Task: estimate the GGA-PBE result for trigonal Nb3Mn8Si in P3m1.
Answer: cell volume per atom 12.8 Å³ per atom

When EuTiO3 (perovskite, slightly tetragonal at low temperature, I4/mcm) is measured, the saturation moment per atom is 1.346 μB (powder, SQUID magnetometry).
Task: estimate the GGA-PBE result for EuTiO3 in Pm-3m.
Answer: magnetic moment 1.40 μB/atom

Task: estimate the GGA-PBE result for orthorhombic Cu2FeSnSe4 (copper iron tin selenide) in Fmm2.
Answer: magnetic moment 0.00 μB/atom

Task: estimate the BLYP result for delta-Al3Ni2 in P-3m1.
Answer: D(E) averaged from about 0.2 eV below to about 0.2 eV above EF 0.248 states/eV per atom

Q: What does PET-OMat-S (machine-learned potential) give for tetragonal TaNbTe8 in P422?
A: The formation energy per atom is -0.30 eV per atom.

Task: estimate the mBJ result for tetragonal LiAsZr2O6 in P4/mmm.
Answer: theoretical direct band gap 1.858 eV

Task: estimate the LDA result for tetragonal K2TaBiS6 in P4/mmm.
Answer: density 4.384 g/cm^3, mean NN distance 2.649 Å, a 4.976 Å, lattice constant c 10.11 Å and mean distance d_avg of the 6 nearest atoms from the Bi site 2.565 Å

Task: estimate the r²SCAN result for monoclinic In4GaAlAs6 in Cm (at 3 GPa).
Answer: cell volume per atom 25.4 Å³ per atom

Q: What does PET-OMat-S (machine-learned potential) give for rhombohedral LiBiCl6 in R-3 (+2% uniaxial strain along [0001])?
A: The cell volume per atom is 27.2 Å³ per atom.

Q: What does GGA-PBEsol give for WPtSe4 in P2/m?
A: The D(E) averaged from about 0.2 eV below to about 0.2 eV above EF is 0.553 states/eV per atom.

Task: estimate the r²SCAN result for GaAlNP in P3m1 (-2% biaxial strain in the (0001) plane).
Answer: strain energy per atom 11.20 meV/atom and mean in-plane normal stress in the tension-positive convention -6.055 GPa

Q: What does GGA-PBEsol give for orthorhombic CoPt2Ni in Cmmm (-1% biaxial strain in the (010) plane)?
A: The a is 5.292 Å, the unit-cell edge length b is 7.302 Å, the lattice constant c is 2.644 Å, the density is 16.50 g/cm^3, the mean NN distance is 2.614 Å and the shortest Pt–neighbor distance in the first coordination shell is 2.614 Å.

Q: What does GGA-PBEsol give for BaSrZr2O6 in Imm2?
A: The cell volume per atom is 14.2 Å³ per atom.

Q: What does GGA-PBE give for orthorhombic TaNBr in Cmmm (at 16 GPa)?
A: The cell volume per atom is 15.9 Å³ per atom.

Task: estimate the GGA-PBEsol result for cubic CsTlF3 in Fm-3m.
Answer: effective mass of electrons 0.57 mₑ

Task: estimate the GGA-PBE result for tetragonal In2SbAs in P-4m2.
Answer: density 5.375 g/cm^3, mean NN distance 2.747 Å, a 4.533 Å, lattice constant c 6.409 Å and mean distance d_avg of the 4 nearest atoms from the Sb site 2.838 Å